{"formula": "C12H10CuN12", "sg": "P-1", "xc": "r²SCAN+D3(BJ)", "cell length a [Å]": 6.250, "unit-cell parameter b [Å]": 7.076, "unit-cell edge length c [Å]": 9.205, "ρ_calc [g/cm^3]": 1.768, "nearest-neighbor distance averaged over all atoms [Å]": 1.168, "minimum first-shell coordination distance d_min of H [Å]": 1.009}
{"formula": "Cd₅S₂Se₃", "sg": "I4/mmm, tetragonal", "case": "uniaxial [001] strain of -3.6%, laterally clamped", "xc": "HSE06", "calculated minimum vertical band gap [eV]": 1.360}
{"formula": "CCl3F3Ge", "sg": "C2/m", "xc": "r²SCAN+D3(BJ)", "remark": "doubtful", "electron band mass [m0]": 2.42}
{"formula": "InCa₂", "sg": "Pnma, orthorhombic", "xc": "PET-OMat-S (machine-learned potential)", "formation energy [eV/atom]": -0.37}
{"formula": "cuprous chromite", "sg": "P6₃/mmc, hexagonal", "case": "moments alternating up-down-up-down", "xc": "PBEsol", "magnetic moment [μB per atom]": 0.00}
{"formula": "CoPd2NiSi4", "sg": "Pm", "case": "-3% biaxial strain in the (001) plane, other dimensions held", "xc": "r2SCAN", "calculated bandgap [eV]": 0.00}
{"formula": "HgInSbSe", "sg": "R3m", "xc": "WC", "volume [A^3/atom]": 32.3}
{"formula": "AlIn₆As₆P", "sg": "R3m, rhombohedral", "xc": "PBEsol", "volume [A^3/atom]": 27.0}
{"formula": "In₂ScKBr₆", "sg": "R3, rhombohedral", "case": "under an applied pressure of 1.5 GPa", "xc": "evGW@r²SCAN", "calculated bandgap [eV]": 5.45}
{"formula": "Sb₂Se₂Te", "sg": "R3̄m, rhombohedral", "xc": "HSE06+D3", "volume [A^3/atom]": 28.7, "experiment": "Sb2Se2Te (R3m): volume = 28.79 Å³/atom (diffraction)"}
{"formula": "Sn₂S₃Se", "sg": "Pm, monoclinic", "xc": "HSE06+D3", "energy difference ΔE with respect to the P1̄ ordered configuration [meV per atom]": 2.186}
{"formula": "2H-aluminum phosphide", "case": "-1.5% isotropic strain within the (0001) plane", "xc": "GLLB-SC", "calculated bandgap [eV]": 3.30, "experiment": "unstrained AlP (F-43m): band gap = 2.52 eV (0 K, indirect)"}